r²SCAN run on cubic K2LiAsF6 (space group Fm-3m) finished: average volume per atom = 14 Å^3/atom
r²SCAN run on CsCl-type LuPd (space group Pm-3m) finished: average volume per atom = 20 Å^3/atom; vs experiment: volume = 20.04 Å³/atom (diffraction)
r²SCAN run on tetragonal MgIn2 (space group P4/mmm) finished: average volume per atom = 24 Å^3/atom
r²SCAN run on C15 HfFe2 (space group Fd-3m) finished: average volume per atom = 14 Å^3/atom
r²SCAN run on tetragonal Sr2Mn2SbAsF2 (space group P4mm) finished: average volume per atom = 21 Å^3/atom
optB86b-vdW run on rhombohedral Hg3TaS2 (space group R3m) finished: average volume per atom = 23 Å^3/atom
r²SCAN run on Ba3AsN (space group Pnma) finished: average volume per atom = 31 Å^3/atom
r²SCAN+rVV10 run on tetragonal bismuth sulfoiodide (space group P4/nmm) finished: average volume per atom = 33 Å^3/atom; vs experiment: BiSI (Pnma): volume = 29.62 Å³/atom (diffraction)